Simulation summary

Q: What does DFT-LDA give for Ni3Ta (I4/mmm, No. 139) (constrained to the TaPd3 lattice)?
A: The mean density of states in a window of roughly ±0.2 eV centred on EF is 0.505 states/eV per atom, the mean carrier speed at the Fermi energy is 3.561 10⁵ m/s and the largest single-site spin moment (m_max) is 0.000 μB.

Task: estimate the SevenNet-0 (machine-learned potential) result for TaY3O7 (Cmme, No. 67).
Answer: energy relative to the C2221 phase 255.0 meV per atom

Q: What does r2SCAN meta-GGA give for LaAsTe (Pnma, No. 62) (+3.6% biaxial strain in (001), no Poisson relaxation)?
A: The total energy per atom referenced to zero strain is 31.81 meV per atom and the mean biaxial stress (tension positive) is 4.542 GPa.

Q: What does DFT-LDA give for HfTiCN (R3m, No. 160) (sheared by +1.5% between the [1-100] and [0001] axes)?
A: The mean density of states in a window of roughly ±0.2 eV centred on EF is 0.300 states/eV per atom and the mean carrier speed at the Fermi energy is 6.597 10⁵ m/s.

Q: What does mBJ give for Sn4S2TeSe (Pm, No. 6) ((001) biaxial strain, ε = -2.4%)?
A: The direction-averaged hole mass mh (harmonic mean) is 0.281 m0.

Task: estimate the revPBE result for Ti2Nb2CN3 (Cmmm, No. 65) (uniaxial [001] strain of -2.25%).
Answer: mean density of states in a window of roughly ±0.2 eV centred on EF 0.395 states/eV per atom

Q: What does rev-vdW-DF2 give for a freestanding sheet of ordered Sn0.5Ge0.5S (constrained to the SnGeSe2 lattice)?
A: The average nearest-neighbor distance is 2.500 Å, the vertical distance between the top and bottom atoms is 8.081 Å and the average S-site bond length (3 nearest neighbors) is 2.595 Å.

Q: What does DFT (PBEsol) give for Hf2PbBaO6 (P4/mmm, No. 123)?
A: The lattice parameter along the a axis is 4.127 Å, the c-axis lattice parameter is 8.251 Å, the density is 9.422 g/cm3 and the average nearest-neighbor distance is 2.230 Å.

Task: estimate the LAK result for Pb2NiMoO6 (Fm-3m).
Answer: largest single-site spin moment (m_max) 1.708 μB

Task: estimate the PET-OMAD-S+D3(BJ) (machine-learned potential) result for a freestanding sheet of ordered Zr0.5Ti0.5S3 (isotropic in-plane strain of +1.5%).
Answer: total energy per atom referenced to zero strain 3.747 meV per atom and average in-plane stress σ2D (+ tensile, − compressive) 1.827 N/m

In the lab, unstrained Sn (I4/mmm) shows a volume of 29.51 Å³/atom (diffraction).
Task: estimate the r2SCAN meta-GGA result for body-centered tetragonal tin (I4/mmm, No. 139) ((110) biaxial strain, ε = +1.2%).
Answer: mean atomic volume 27.5 Å^3/atom

Task: estimate the GFN1-xTB (tight binding) result for In3GaN4 (P3m1) (-0.5% biaxial strain in the (0001) plane).
Answer: total energy per atom referenced to zero strain 0.359 meV per atom and mean biaxial stress (tension positive) -0.720 GPa

Q: What does SevenNet-l3i5 (machine-learned potential) give for HfGeO4 (Cmmm) (+3% biaxial strain in the (001) plane, other dimensions held)?
A: The total energy per atom referenced to zero strain is 25.52 meV per atom and the mean biaxial stress (tension positive) is 11.11 GPa.

Q: What does SevenNet-0 (machine-learned potential) give for Ga4Cu4NiPd (P4mm, No. 99) (remark: doubtful: it relaxed to a cell whose proportions differ from the given one's by over 8%)?
A: The C11 is 120.9 GPa, the C12 is 129.1 GPa, the C13 is 118.2 GPa, the C33 is 210.2 GPa and the C44 is 27.28 GPa.

As measured, C (diamond, Fd-3m) at ambient pressure has an electron mass of 0.386 m_e (single crystal, conductivity, time-resolved cyclotron resonance).
Task: estimate the rSCAN result for lonsdaleite (carbon) (under 6 GPa pressure).
Answer: conduction-band effective mass 0.37 m0

Q: What does MACE-MPA-0 (machine-learned potential) give for ordered K0.5Rb0.5Au (Fm-3m, No. 225) ((001) biaxial strain, ε = -0.8%)?
A: The total energy per atom referenced to zero strain is 0.326 meV per atom and the mean biaxial stress (tension positive) is -0.191 GPa.

Task: estimate the PET-OMAD-S (machine-learned potential) result for ZnCd3S3Se (R3m, No. 160).
Answer: GH 19.82 GPa, E_Hill 53.64 GPa, C11 92.34 GPa, C12 46.40 GPa, C13 42.57 GPa and C33 99.84 GPa

Task: estimate the PET-OMat-S (machine-learned potential) result for Sn2GeSeTe2 (P3m1, No. 156).
Answer: enthalpy of formation -0.26 eV/atom

Q: What does DFT (PBEsol) give for D03 NiFe3 (under 3 GPa pressure)?
A: The mean carrier speed at the Fermi energy is 1.992 10⁵ m/s, the degree of spin polarisation around EF is -61.64 % and the largest single-site spin moment (m_max) is 2.612 μB.

Q: What does DFT (PBEsol) give for InGdLi2 (Fm-3m, No. 225)?
A: The largest single-site spin moment (m_max) is 7.003 μB.

Q: What does DFT (PBEsol) give for HfZr5N6 (C2/m) (+3% shear strain between [010] and [001])?
A: The average nearest-neighbor distance is 2.242 Å, the shortest Zr–neighbor distance in the first coordination shell is 2.251 Å and the longest Zr bond length in the first coordination shell is 2.326 Å.

Task: estimate the MACE-MPA-0 (machine-learned potential) result for NiPt3GeSi3 (Pm, No. 6).
Answer: GH 64.23 GPa and E_Hill 171.3 GPa

Task: estimate the WC result for NbZrSnO6 (P3m1) (remark: doubtful: it includes the strain energy of another functional's geometry).
Answer: enthalpy of formation -2.65 eV/atom

Q: What does DFT (PBEsol) give for LiScF4 (R-3m) (+4.5% shear strain between [0001] and [1-100])?
A: The total energy per atom referenced to zero strain is 2.542 meV per atom and the shear stress is 1.745 GPa.

Q: What does SevenNet-0 (machine-learned potential) give for NiPdPt2Si4 (Pm, No. 6)?
A: The GH is 35.04 GPa and the E_Hill is 97.56 GPa.

Task: estimate the DFT (PBEsol) result for L11 CuNi.
Answer: mean atomic volume 10.8 Å^3/atom

Q: What does DFT (PBEsol) give for ordered SnS0.2Se0.8 (R-3m, No. 166) (constrained to the Ge5SSe4 lattice) (remark: doubtful)?
A: The mean density of states in a window of roughly ±0.2 eV centred on EF is 0.108 states/eV per atom.

Q: What does SevenNet-l3i5+D3(BJ) (machine-learned potential) give for lanthanum lutetium oxide (LaLuO3) (P3m1, No. 156) (constrained to the LaScO3 lattice)?
A: The C44 is 73.08 GPa, the Poisson's ratio (Hill) is 0.412, the polycrystalline longitudinal sound velocity is 4.662 km s⁻¹, the aggregate shear-wave velocity VS is 1.807 km s⁻¹ and the Debye temperature ΘD from the average sound velocity is 254.3 K.

Q: What does rigid-ion Morse (force field) give for TiGeO4 (P21/c, No. 14) (uniaxially strained by -4.5% along [100], zero transverse strain)?
A: The total energy per atom referenced to zero strain is 30.14 meV per atom and the uniaxial tensile stress (negative in compression) is -22.70 GPa.

Q: What does PET-OMat-S (machine-learned potential) give for MnZnSe2 (C2/m)?
A: The enthalpy of formation is -0.40 eV/atom.

Experiment gives VMnLiO4 (Cmcm) a volume of 11.45 Å³/atom (297 K, diffraction).
Task: estimate the PBE+U result for VMnLiO4 (Cmcm, No. 63).
Answer: mean atomic volume 11.8 Å^3/atom

Task: estimate the DFT (PBEsol) result for HgCsAs3O6 (R3, No. 146) (remark: without LO-TO splitting).
Answer: highest optical phonon frequency at Γ 802 cm^-1